DFT results

β-vanadium(V) oxide, (001) biaxial strain, ε = +2% / r²SCAN+D3(BJ) / a 6.383 Å / cell length b 3.620 Å / c 6.891 Å / theoretical density 3.794 g/cm^3 / average distance from each atom to its closest neighbor 1.708 Å / minimum first-shell distance around V 1.576 Å [experiment: V2O5 (beta, monoclinic high-pressure polymorph, P21/m): a = 7.114 Å (powder, crystal structure data from earlier work, on the paper's own axes); unstrained V2O5 (orthorhombic, Pmmn): density = 3.36 g/cm³]
Ru-In compound RuIn2 (space group Fddd) / r2SCAN / average DOS within approximately ±0.2 eV of the Fermi level 0.106 states/eV per atom
AgCuCoSn (space group Pmmm) / r²SCAN+rVV10 / ΔH_f 0.25 eV/atom
ZnSe (zinc selenide) (space group P6_3/mmc) / HSE06 (remark: doubtful: it includes the strain energy of another functional's geometry) / ΔE relative to the B1 phase 3.01 meV per atom
barium silver copper germanide Ba2Ag4CuGe3 (space group P-4m2) / r2SCAN / average DOS within approximately ±0.2 eV of the Fermi level 0.405 states/eV per atom
O4SeTe (space group Ima2), (100) biaxial strain, ε = -4.5% / r2SCAN / a 6.779 Å / cell length b 11.98 Å / c 4.231 Å / theoretical density 5.228 g/cm^3 / average distance from each atom to its closest neighbor 1.778 Å / minimum first-shell distance around Te 1.912 Å [experiment: unstrained O4SeTe (Cc): density = 4.927 g/cm³ (X-ray diffraction)]
Sc-In-Al-Ga compound Sc8In2AlGa (space group Imm2) / PBEsol / average DOS within approximately ±0.4 eV of the Fermi level 1.153 states/eV per atom
GeS2 (germanium disulfide) (space group I-42d), (100) in-plane biaxial strain of +2%, no out-of-plane cell relaxation / GLLB-SC / computed E_gap 4.44 eV [experiment: unstrained GeS2 (phase not stated): band gap = 3.4 eV]